Simulation summary

With HSE06@PBE, we obtain for hafnium tin oxide (HfSnO4) (R-3m) a calculated minimum direct band gap of 4.517 eV.
With GW (G₀W₀@PBE), we obtain for MgBi2TiS6 (R3) a calculated minimum direct band gap of 1.890 eV.
Calculations on TiZr3O8 (Amm2) with rev-vdW-DF2+U yield a calculated minimum direct band gap of 3.200 eV.
With HSE06 hybrid DFT, we obtain for zinc-blende GaP (F-43m) a calculated minimum direct band gap of 2.348 eV. Measurements on it find a smallest direct gap of 2.76 eV (300 K).
Calculations on 3R-MoS2 (R3m) (at 1 GPa) with GW (G₀W₀@PBE) yield a calculated minimum direct band gap of 2.303 eV.
Calculations on NaBiTi2O6 (I-42m) with r2SCAN meta-GGA yield a calculated minimum direct band gap of 2.597 eV. Measurements on NaBiTi2O6 (alloy, R3c) find a band gap of 3.26 eV (diffuse reflectance).
With PBE0@PBE, we obtain for As3Ga8P3Sb2 (Pm) (remark: doubtful: a single step from semilocal orbitals may not be sound here) a calculated minimum direct band gap of 1.481 eV.
Calculations on a 2D form of tin selenide (SnSe) with HSE06@PBE yield a calculated minimum direct band gap of 1.317 eV.